Simulation summary

Q: What does r2SCAN give for YRe2SiC (Cmcm) (+1.5% axial strain in the [001] direction)?
A: The longest Si bond length in the first coordination shell is 2.495 Å and the average transverse strain is -0.504 %.

Q: What does r2SCAN+rVV10 give for ScInCS (P3m1)?
A: The ΔH_f is -0.53 eV atom⁻¹.

Task: estimate the PBE result for HfZr3O8 (P1).
Answer: electron band mass 1.63 mₑ

Q: What does PBE give for NbWO4 (Pmn2_1)?
A: The lattice parameter a is 2.799 Å, the unit-cell parameter b is 10.00 Å, the unit-cell edge length c is 4.991 Å, the crystallographic density D_x is 8.100 g/cm^3 and the ⟨d_NN⟩ is 2.000 Å.

Q: What does PBE give for Cd2SnGeO6 (R3) (P = 16 GPa)?
A: The relative volume variation is -8.121 %.

Task: estimate the PBEsol result for dolomite CaMgC2O6 (R-3).
Answer: electron band mass 1.70 mₑ

Task: estimate the PBE0 result for MgZn4S5 (R3m) (ε = -3.6% along [11-20], all other strain components zero).
Answer: theoretical lowest direct band-gap energy E_dir 4.172 eV

Task: estimate the LDA result for Ge2VSbSe5 (P3m1).
Answer: net spin moment 0.22 μB per atom

Q: What does GFN1-xTB (tight binding) give for WMoSe4 (Pmma)?
A: The theoretical lowest direct band-gap energy E_dir is 1.379 eV.
In the lab, WMoSe4 (alloy, P63/mmc) shows a smallest direct gap of 1.56 eV (optical absorption at room temperature).

Q: What does PBE give for HfTiO4 (I-4m2) (-0.8% biaxial strain in the (001) plane)?
A: The strain-induced change in total energy is 1.371 meV per atom and the mean in-plane normal stress in the tension-positive convention is -2.147 GPa.

Task: estimate the PBE result for VPO5 (C2/m) (remark: doubtful: it includes the strain energy of another functional's geometry).
Answer: energy relative to the C2/c phase -61.58 meV per atom

Task: estimate the r2SCAN result for ZrTiPd2Si4 (Pm) (biaxially strained by +1% in the (100) plane).
Answer: lattice parameter a 4.931 Å, unit-cell parameter b 3.572 Å, unit-cell edge length c 7.219 Å, crystallographic density D_x 6.070 g/cm^3, ⟨d_NN⟩ 2.453 Å and minimum first-shell distance around Ti 2.576 Å

Q: What does PET-OMat-S (machine-learned potential) give for Na4SiO4 (P-1) (-3% axial strain in the [010] direction)?
A: The volume per atom is 13.0 Å^3/atom.
Measurements on unstrained Na4SiO4 (P-1) find a volume of 12.71 Å³/atom (diffraction).

Task: estimate the EAM (force field) result for Mg2Pd (P6222) (remark: doubtful: it relaxed to a cell whose proportions differ from the given one's by over 8%).
Answer: C44 5.28 GPa, Hill-averaged Poisson ratio 0.407, longitudinal wave velocity of the polycrystalline aggregate 4.260 km s⁻¹, transverse acoustic velocity v_T in polycrystalline form 1.690 km s⁻¹ and Debye temperature Θ_D from the average sound velocity 208.4 K

Task: estimate the PET-OMAD-S (machine-learned potential) result for Te2MoO9 (P-3m1) (P = 6 GPa).
Answer: volume per atom 13.9 Å^3/atom

Q: What does PBEsol give for TiGeSi (Fdd2) (+1% axial strain in the [010] direction)?
A: The longest Si bond length in the first coordination shell is 2.811 Å and the average transverse strain is -0.159 %.